compound & symmetry & case & functional & remark & result & experimental value \\
\hline
CoFe(010) surface & Cmmm & 12.0 Å thick film & DFT-PBEsol & - & work function φ 5.0 eV & - \\
ClOV & - & neutral vacant vanadium site (Va_V) in a sheet, periodic cell with 24 atoms & DFT (LDA) & - & density of electronic states g(E) within roughly 0.4 eV on either side of the Fermi level 0.699 states/eV per atom; spin polarisation in the vicinity of the Fermi level 93.18 %; total spin moment ms of the cell 10.97 Bohr magnetons; maximum site-projected spin moment 1.566 Bohr magnetons & - \\
Al4In4S3Se5 & Pm & - & PET-OMAD-S+D3(BJ) (machine-learned potential) & - & heat of formation -0.6 eV per atom & - \\
GaP(110) surface & - & 7.8 Å thick film & HSE06@PBE & - & IP 5.8 eV & ionisation energy = 6.01 eV ((110) face) \\
Hf2S3Se3Zr & - & two-dimensional structure & WC & doubtful & electron affinity 5.3 eV & - \\
Fe2PSi(010) surface & Pmc21 & 11.8 Å thick film & DFT-PBE & doubtful & calculated VBM–CBM gap 0.0 eV & - \\
Hf3Zr5C2N6 & Pm & - & DFT-PBEsol & - & heat of formation -1.7 eV per atom & - \\
CdHgSSe & P3m1 & - & DFT-PBEsol & - & calculated gap between the highest occupied and lowest unoccupied levels 0.062 eV & - \\
Sn4SSe7 & - & neutral S-on-Se antisite (site 4 of 7) in a sheet, 36-atom cell & DFT-PBE & doubtful & electron affinity 5.3 eV & - \\
ZrSi2 & C2/c & Y substituting for Zr, 1 in 10 & rev-vdW-DF2 & - & density of electronic states g(E) within roughly 0.4 eV on either side of the Fermi level 0.219 states/eV per atom & - \\
HfNb2(11-20) surface & P-3m1 & 9.4 Å thick film & DFT-PBE & - & work function φ 4.7 eV & - \\
SnSiO4 & Cmmm & N substituting for O (3-fold site), 1 in 16 & DFT-HSE06 & doubtful & calculated largest Eg near the Fermi energy 2.617 eV & - \\
1T-Se2Ti & - & two-dimensional structure, thickness of 3 layers & DFT (LDA) & - & cleavage energy 0.3 J m⁻² & - \\
ordered Ni3Ge0.5Si0.5 & P4/mmm & neutral vacant nickel site (VNi) (next to 8 Ni and 4 Si), periodic cell with 32 atoms & DFT-PBEsol & doubtful & density of electronic states g(E) within roughly 0.4 eV on either side of the Fermi level 0.552 states/eV per atom & - \\
NiPdSi2 & P21 & - & DFT-PBEsol & - & unit cell dimension a 4.502 angstrom; length of lattice vector b 4.822 angstrom; c lattice constant 4.658 angstrom; mass density 7.274 g/cm³; nearest-neighbor distance averaged over all atoms 2.402 angstrom; angle between the a and c axes of the conventional cell 92.33 ° & - \\
SSeW & R3m & - & DFT (LDA) & - & harmonic mean of the directional hole effective masses 0.709 m₀ & - \\